{"formula": "PtRh3Ca2", "sg": "R-3m", "case": "external pressure of 2.5 GPa", "xc": "r²SCAN", "a [Å]": 5.281, "cell parameter along the c axis [Å]": 13.10, "density [g/cm3]": 9.194, "nearest-neighbor distance averaged over all atoms [Å]": 2.797}
{"formula": "CrN (chromium(III) nitride)", "sg": "I4/mmm", "xc": "r²SCAN", "a [Å]": 2.947, "cell parameter along the c axis [Å]": 4.144, "density [g/cm3]": 6.091, "nearest-neighbor distance averaged over all atoms [Å]": 2.072, "shortest N–neighbor distance in the first coordination shell [Å]": 2.072, "longest N–neighbour distance in the first coordination sphere [Å]": 2.084, "lab value": "CrN (NaCl type, Fm-3m): density 6.1 g/cm³ (X-ray density, X-ray powder diffraction)"}
{"formula": "Nb2ZrSi2C5", "sg": "P3m1", "case": "P3m1 site ordering, fraction of unlike pairs = 40%", "xc": "r²SCAN", "a [Å]": 3.298, "cell parameter along the c axis [Å]": 13.88, "density [g/cm3]": 4.994, "nearest-neighbor distance averaged over all atoms [Å]": 1.981}
{"formula": "AlRh3Gd2", "sg": "R-3m", "case": "external pressure of 2.5 GPa", "xc": "PBEsol", "a [Å]": 5.546, "cell parameter along the c axis [Å]": 11.62, "density [g/cm3]": 10.46, "nearest-neighbor distance averaged over all atoms [Å]": 2.629, "shortest Rh–neighbor distance in the first coordination shell [Å]": 2.513, "longest Rh–neighbour distance in the first coordination sphere [Å]": 3.154}
{"formula": "IrMnSrAs2", "sg": "F222", "xc": "PBEsol", "a [Å]": 5.596, "unit-cell edge length b [Å]": 5.598, "cell parameter along the c axis [Å]": 12.28, "density [g/cm3]": 8.366, "nearest-neighbor distance averaged over all atoms [Å]": 2.599, "shortest Ir–neighbor distance in the first coordination shell [Å]": 2.437}
{"formula": "C2H6Hg2O6S2", "sg": "C2/c", "case": "external pressure of 4.5 GPa", "xc": "r2SCAN+D3(BJ)", "a [Å]": 14.15, "unit-cell edge length b [Å]": 7.848, "cell parameter along the c axis [Å]": 8.536, "density [g/cm3]": 5.107, "nearest-neighbor distance averaged over all atoms [Å]": 1.385, "shortest Hg–neighbor distance in the first coordination shell [Å]": 2.270}
{"formula": "Ga5RhU", "sg": "P4/mmm", "xc": "PBEsol", "a [Å]": 4.258, "cell parameter along the c axis [Å]": 6.684, "density [g/cm3]": 9.450, "nearest-neighbor distance averaged over all atoms [Å]": 2.634, "lab value": "a = 4.299, c = 6.8 Å (HoGa5Co type)"}
{"formula": "Cd2Zn2SSe3", "sg": "P3m1", "xc": "PBEsol", "a [Å]": 4.086, "cell parameter along the c axis [Å]": 13.50, "density [g/cm3]": 5.313, "nearest-neighbor distance averaged over all atoms [Å]": 2.464}
{"formula": "Sn2HfS6", "case": "two-dimensional (2D) nanosheet", "xc": "r²SCAN", "a [Å]": 3.655, "unit-cell edge length b [Å]": 19.11, "nearest-neighbor distance averaged over all atoms [Å]": 2.557, "thickness between the outermost atoms [Å]": 2.923}
{"formula": "Cu2Ni3Co", "sg": "P-3m1", "xc": "r²SCAN", "a [Å]": 4.955, "cell parameter along the c axis [Å]": 6.144, "density [g/cm3]": 9.204, "nearest-neighbor distance averaged over all atoms [Å]": 2.447}
{"formula": "AlB2-type chromium diboride", "xc": "PBEsol", "a [Å]": 2.956, "cell parameter along the c axis [Å]": 2.932, "density [g/cm3]": 5.511, "nearest-neighbor distance averaged over all atoms [Å]": 1.888, "lab value": "a = 2.969, c = 3.066 Å (θ, AlB2 type), density 5.1 g/cm³"}
{"formula": "SnGe2STe2", "sg": "P-3m1", "xc": "r²SCAN", "a [Å]": 4.177, "cell parameter along the c axis [Å]": 10.26, "density [g/cm3]": 5.906, "nearest-neighbor distance averaged over all atoms [Å]": 2.905}
{"formula": "Nb3Al (triniobium aluminide)", "sg": "P4/mmm", "xc": "r²SCAN", "a [Å]": 3.394, "cell parameter along the c axis [Å]": 6.048, "density [g/cm3]": 7.288, "nearest-neighbor distance averaged over all atoms [Å]": 2.832, "shortest Nb–neighbor distance in the first coordination shell [Å]": 2.827, "longest Nb–neighbour distance in the first coordination sphere [Å]": 3.394, "lab value": "Nb3Al (A15, Pm-3n): density 7.3 g/cm³"}
{"formula": "KAgHgS2", "sg": "C2/m", "case": "-3% biaxial strain in the (010) plane", "xc": "HSE06", "a [Å]": 15.36, "unit-cell edge length b [Å]": 4.246, "cell parameter along the c axis [Å]": 8.615, "density [g/cm3]": 5.105, "nearest-neighbor distance averaged over all atoms [Å]": 2.607, "shortest Hg–neighbor distance in the first coordination shell [Å]": 2.435}
{"formula": "C4S6", "sg": "P21/c", "case": "biaxially strained by -3% in the (010) plane", "xc": "HSE06+D3", "a [Å]": 5.792, "unit-cell edge length b [Å]": 6.971, "cell parameter along the c axis [Å]": 10.43, "density [g/cm3]": 1.984, "nearest-neighbor distance averaged over all atoms [Å]": 1.615, "shortest S–neighbor distance in the first coordination shell [Å]": 1.641, "lab value": "C4S6 (P21/c): a = 5.805 Å (293 K, X-ray diffraction, on the paper's own axes)"}
{"formula": "Hf3PtSe8", "sg": "P1", "case": "-2% biaxial strain in the (001) plane", "xc": "HSE06+D3", "a [Å]": 7.189, "unit-cell edge length b [Å]": 7.208, "cell parameter along the c axis [Å]": 11.69, "density [g/cm3]": 7.869, "nearest-neighbor distance averaged over all atoms [Å]": 2.571, "shortest Se–neighbor distance in the first coordination shell [Å]": 2.509}
{"formula": "GaMn3", "sg": "P63/mmc", "xc": "PBEsol", "a [Å]": 5.064, "cell parameter along the c axis [Å]": 4.089, "density [g/cm3]": 8.578, "nearest-neighbor distance averaged over all atoms [Å]": 2.448, "lab value": "GaMn3 (D0_19, P63/mmc): a = 5.31, c = 4.358 Å (sputtered film on Ru (0001)); GaMn3 (tetragonal, I4/mmm): density 7184 kg/m³ (300 K, from X-ray cell)"}
{"formula": "Cu9Ni", "sg": "Cm", "case": "[001] axis strained uniaxially by -3%", "xc": "r²SCAN", "a [Å]": 15.60, "unit-cell edge length b [Å]": 2.554, "cell parameter along the c axis [Å]": 5.820, "density [g/cm3]": 9.273, "nearest-neighbor distance averaged over all atoms [Å]": 2.481, "shortest Cu–neighbor distance in the first coordination shell [Å]": 2.473}
{"formula": "Ni4Ti3Ge4", "sg": "Immm", "xc": "r²SCAN", "a [Å]": 3.778, "unit-cell edge length b [Å]": 6.434, "cell parameter along the c axis [Å]": 12.40, "density [g/cm3]": 7.370, "nearest-neighbor distance averaged over all atoms [Å]": 2.422, "shortest Ti–neighbor distance in the first coordination shell [Å]": 2.643}
{"formula": "Ga4Ca3Si2", "sg": "C2/m", "xc": "PBEsol", "a [Å]": 11.26, "cell parameter along the c axis [Å]": 8.411, "density [g/cm3]": 3.884, "nearest-neighbor distance averaged over all atoms [Å]": 2.652, "interaxial angle β in the conventional cell [°]": 99.45}
{"formula": "In4GaP4Bi", "sg": "R3m", "xc": "r²SCAN", "a [Å]": 4.211, "cell parameter along the c axis [Å]": 52.43, "density [g/cm3]": 5.333, "nearest-neighbor distance averaged over all atoms [Å]": 2.538, "shortest P–neighbor distance in the first coordination shell [Å]": 2.372, "longest P–neighbour distance in the first coordination sphere [Å]": 2.575}
{"formula": "HfZr5O6", "sg": "P-62m", "xc": "r²SCAN", "a [Å]": 5.277, "cell parameter along the c axis [Å]": 6.380, "density [g/cm3]": 7.884, "nearest-neighbor distance averaged over all atoms [Å]": 2.170}
{"formula": "Sn2CuSb3", "sg": "Cc", "case": "external pressure of 2 GPa", "xc": "r²SCAN", "a [Å]": 7.671, "unit-cell edge length b [Å]": 13.26, "cell parameter along the c axis [Å]": 7.663, "density [g/cm3]": 6.029, "nearest-neighbor distance averaged over all atoms [Å]": 2.604, "shortest Sb–neighbor distance in the first coordination shell [Å]": 2.495}
{"formula": "Zn3AuMg2", "sg": "R-3m", "xc": "r²SCAN", "a [Å]": 5.124, "cell parameter along the c axis [Å]": 13.08, "density [g/cm3]": 7.398, "nearest-neighbor distance averaged over all atoms [Å]": 2.722}